Calculated properties

## monoclinic In5GaSe6 (Cm)
SevenNet-l3i5+D3(BJ) (machine-learned potential) results
mean atomic volume: 28.9 Å³ per atom

## TiMoC2 (R-3m)
DFT-PBEsol results
mean atomic volume: 10.0 Å³ per atom

## β-Sn3N4 (P6_3/m)
PET-MAD-S 1.6 (machine-learned potential) results
mean atomic volume: 16.8 Å³ per atom

## monoclinic ordered Sc0.5Al0.25In0.25N (Cm)
SevenNet-l3i5 (machine-learned potential) results
mean atomic volume: 11.2 Å³ per atom

## rhombohedral PdAu (R-3m)
DFT-PBE results
mean atomic volume: 16.6 Å³ per atom

## tetragonal Mn2PtNi9 (P4/mmm)
DFT-PBE results
mean atomic volume: 11.7 Å³ per atom

## orthorhombic PtAl7 (Fmmm)
EAM (force field) results
mean atomic volume: 15.8 Å³ per atom

## monoclinic Sn3Ge4C3 (Cm)
DFT (LDA) results
mean atomic volume: 17.8 Å³ per atom

## monoclinic ordered Hf0.25Zr0.25Ti0.5Si2 (Cm)
SevenNet-l3i5 (machine-learned potential) results
mean atomic volume: 15.4 Å³ per atom

## α-SnS
SevenNet-0 (machine-learned potential) results
mean atomic volume: 25.6 Å³ per atom
measured: volume 24.54 Å³/atom (diffraction)

## orthorhombic ordered Hf0.5Ti0.5O2 (Pmmm)
LAK results
mean atomic volume: 11.7 Å³ per atom

## orthorhombic ordered Sn0.5Si0.5O2 (C222_1)
MACE-MPA-0+D3(BJ) (machine-learned potential) results
mean atomic volume: 16.0 Å³ per atom

## tetragonal ordered Cs0.5Rb0.5Br0.5I0.5 (I4/mmm)
DFT-PBEsol results
mean atomic volume: 40.0 Å³ per atom

## MnP-type PdGe
PET-MAD-S 1.6 (machine-learned potential) results
mean atomic volume: 16.2 Å³ per atom
measured: volume 15.75 Å³/atom (diffraction)

## cubic PdCd3 (Pm-3m)
MACE-MPA-0 (machine-learned potential) results
mean atomic volume: 19.3 Å³ per atom

## trigonal ordered Mg0.5Zn0.5S0.5Se0.5 (P3m1)
DFT-PBEsol results
mean atomic volume: 22.5 Å³ per atom

## rhombohedral LaOF
DFT-PBEsol results
mean atomic volume: 15.6 Å³ per atom
measured: volume 15.96 Å³/atom (diffraction)

## tetragonal FeS (P4/nmm)
DFT (LDA) results
mean atomic volume: 15.2 Å³ per atom
measured: volume 16.98 Å³/atom (diffraction)

## Li3PSe4 (I-42m)
DFT (r2SCAN) results
mean atomic volume: 23.0 Å³ per atom

## tetragonal V2Fe2BiSb (P-4m2)
DFT (r2SCAN) results
mean atomic volume: 16.4 Å³ per atom

## Co2B (I4/mcm)
MACE-MPA-0 (machine-learned potential) results
mean atomic volume: 8.6 Å³ per atom
measured: volume 8.85 Å³/atom (diffraction)

## tetragonal MgPbF4 (P4/mmm)
DFT (LDA) results
mean atomic volume: 12.9 Å³ per atom

## monoclinic TaWGe2Si2 (Cm)
MACE-MPA-0 (machine-learned potential) results
mean atomic volume: 14.9 Å³ per atom

## trigonal LaScTe3 (P3m1)
PBE+D3(BJ) results
mean atomic volume: 37.8 Å³ per atom

## orthorhombic CoWP (Pnma)
DFT-PBE results
mean atomic volume: 12.2 Å³ per atom

## Nb (Im-3m)
DFT-PBE results
mean atomic volume: 18.3 Å³ per atom
measured: volume 18.07 Å³/atom (diffraction)

## ZrCrN2 (P-6m2)
MACE-MPA-0 (machine-learned potential) results
mean atomic volume: 10.3 Å³ per atom

## tetragonal ordered Mg0.5Cd0.5GeP2 (I-4)
PET-MAD-S 1.6 (machine-learned potential) results
mean atomic volume: 22.3 Å³ per atom

## beta-quartz GeO2 (P6222)
rigid-ion Morse (force field) results
mean atomic volume: 17.1 Å³ per atom
measured: GeO2 (P42/mnm): volume 9.23 Å³/atom (diffraction)

## 4H-PbI2
r2SCAN+D3(BJ) results
mean atomic volume: 43.0 Å³ per atom
measured: volume 41.84 Å³/atom (diffraction)

## tetragonal YLuB4C4 (P4/m)
TPSS results
mean atomic volume: 9.7 Å³ per atom

## tetragonal ordered Ba2Hf0.5Zr0.5PbO6 (I4/mmm)
PW91 results
mean atomic volume: 15.8 Å³ per atom